DFT results

At the MACE-MPA-0 (machine-learned potential) level, Cu2CoMnO4 (space group I-4m2) (-1% biaxial strain in the (001) plane) (remark: doubtful: it relaxed to a cell whose proportions differ from the given one's by over 8%) shows a cell volume per atom of 10.6 Å³ per atom. According to PBE+D3(BJ), Ag₂PNS₄ (space group Cm) (biaxial ε∥ = +0.8%, (001) plane) has a maximum distance from N to its first-shell neighbors of 1.644 angstrom and an ε⊥ (normal to the (001) plane) of -0.986 %. Experimentally, unstrained SrC2 (I4/mmm) has a volume of 19.09 Å³/atom (diffraction). At the DFT (PBE) level, tetragonal SrC₂ (space group I4/mmm) (+1% axial strain in the [001] direction) shows a cell volume per atom of 19.4 Å³ per atom. According to DFT (PBE), TiPtSi (space group F4̄3m) (biaxial ε∥ = -1.6%, (001) plane) has a calculated direct band gap of 1.610 eV. According to PET-OMat-S (machine-learned potential), Hf₂Nb₂TiC₅ (space group I4mm) has a cell volume per atom of 11.6 Å³ per atom. At the HSE06 hybrid DFT level, Pb2ZrTiO6 (space group P4/mmm) (on the lattice of Ba2ZrTiO6) shows a calculated electronic band gap of 3.35 eV. At the MACE-MPA-0 (machine-learned potential) level, half-Heusler ScPtSb (space group F4̄3m) (remark: without LO-TO splitting) shows a highest-frequency Γ mode without LO–TO splitting of 198 cm-1. At the DFT (PBE) level, CuMgS₂ (space group P4̄m2) shows a crystallographic density Dx of 3.070 g/cc, an average nearest-neighbor distance of 2.340 angstrom, an a of 3.827 angstrom, a lattice parameter c of 5.613 angstrom and an average of the 4 shortest interatomic distances from the Mg site of 2.445 angstrom. According to PET-OMat-S (machine-learned potential), Pt₅Al₃ (space group Pbam) (biaxial ε∥ = +1.2%, (001) plane) has a cell volume per atom of 15.0 Å³ per atom. At the r²SCAN+rVV10 level, ReB2-type WB₂ (space group P6₃/mmc) shows a near-Fermi-level density of states (DOS, window half-width ≈ 0.2 eV) of 0.114 states/eV per atom. As measured, HgTe (F-43m) has an electronic permittivity of 14.4 and a refractive index of 3.7. According to DFT (PBE), cinnabar HgTe (remark: doubtful) has a relative permittivity εr (electronic contribution, averaged over directions) of 14.10 and a directionally averaged long-wavelength refractive index of 3.755. At the DFT (PBEsol) level, AuLiSe (space group P4/mmm) shows a C44 of 0.97 GPa. At the GFN1-xTB (tight binding) level, WMoS₂Se₂ (space group P3m1) (+2% axial strain in the [112̄0] direction) shows a cell volume per atom of 18.5 Å³ per atom. At the r2SCAN meta-GGA level, MgSc2PbO6 (space group Imm2) shows a crystallographic density Dx of 5.658 g/cc, an average nearest-neighbor distance of 2.047 angstrom, an a of 5.680 angstrom, a lattice parameter b of 8.220 angstrom, a lattice parameter c of 5.248 angstrom and a mean first-shell distance at the Pb site of 2.038 angstrom. At the SevenNet-0 (machine-learned potential) level, GeSc₂Te₄ (space group Cmme) shows a G_VRH of 21.01 GPa, an isotropic Young's modulus in the Voigt–Reuss–Hill (VRH) scheme of 53.61 GPa, a frequency of the highest optical mode at Γ in the computed cell of 187.9 cm-1 and an energy relative to the I4̄m2 ordering of 6.858 meV atom⁻¹. Experiment gives unstrained Mg2Ge (Fm-3m) a bulk modulus of 54.6 GPa (single crystal, from measured single-crystal elastic constants). At the DFT (PBEsol) level, antifluorite Mg2Ge (space group Fm-3m) (on the lattice of Mg2Si) shows a bulk modulus K of 56 GPa. At the DFT (PBE) level, Na₂CoCrO₄ (space group P3̄m1) shows a crystallographic density Dx of 4.521 g/cc, an average nearest-neighbor distance of 2.086 angstrom, an a of 2.971 angstrom, a lattice parameter c of 10.61 angstrom and an average of the 6 shortest interatomic distances from the Cr site of 2.016 angstrom. At the PET-OMat-S+D3(BJ) (machine-learned potential) level, HfZrSnSe₆ (space group P3m1) shows a cell volume per atom of 24.9 Å³ per atom. According to DFT (PBE), ScTiFeCo₃ (space group P6₃/mmc) has a net magnetic moment μ of 0.63 μB/atom. At the GW (G₀W₀@LDA) level, LiCdF₃ (space group Pm3̄m) shows a calculated direct band gap of 4.280 eV. At the HSE06 hybrid DFT level, a 2D form of MoS₂ (under an in-plane biaxial strain of +3%) shows a calculated electronic band gap of 1.71 eV. At the HSE06@PBE level, Cs₄MgAs₂Cl₁₂ (space group R3̄m) (biaxial ε∥ = -0.5%, (101̄0) plane) shows a calculated electronic band gap of 4.13 eV. When MgTiO3 (geikielite, rhombohedral, R-3) is measured, the formation enthalpy is -1573 kJ/mol (298 K). At the DFT-LDA level, MgTiO₃ (space group P4mm) shows a formation energy from the elements of -3.11 eV/atom. According to DFT (PBE), RuCoAl₂ (space group P4/mmm) has a min. optical phonon freq. at Γ (imag. as negative) of 174.4 cm-1. At the revPBE level, LiAgIn₂ (space group F4̄3m) shows a formation energy from the elements of -0.11 eV/atom. At the DFT (PBE) level, Al₂NP (space group P3m1) (biaxial ε∥ = -4.5%, (0001) plane) shows a cell volume per atom of 14.2 Å³ per atom. At the DFT-LDA level, a sheet of Hf2VSnS8 shows a near-Fermi-level density of states (DOS, window half-width ≈ 0.2 eV) of 0.370 states/eV per atom, an electron spin polarization in an energy window around EF of 84.92 % and a maximum local spin moment of 0.885 Bohr magnetons. At the DFT-LDA level, ScGaAl₂N₄ (space group Pm) (+1.6% (001) biaxial strain, out-of-plane dimension fixed) shows a calculated direct band gap of 3.114 eV. At the PBE+D3(BJ) level, WVSe₄ (space group P6̄m2) shows a formation energy from the elements of -0.63 eV/atom. At the DFT-LDA level, thortveitite-type Cd₂As₂O₇ (biaxial ε∥ = +0.75%, (001) plane) shows a me* of 0.27 m_0. At the r2SCAN meta-GGA level, Na₂CrO₃ (space group Fddd) shows a maximum local spin moment of 2.120 Bohr magnetons. According to r2SCAN meta-GGA, ScBa2BiO6 (space group P4/mmm) (P4/mmm order with 67% unlike pairs) has a total energy with respect to the P4/mmm configuration with 33% unlike-atom pairs of -24.54 meV atom⁻¹.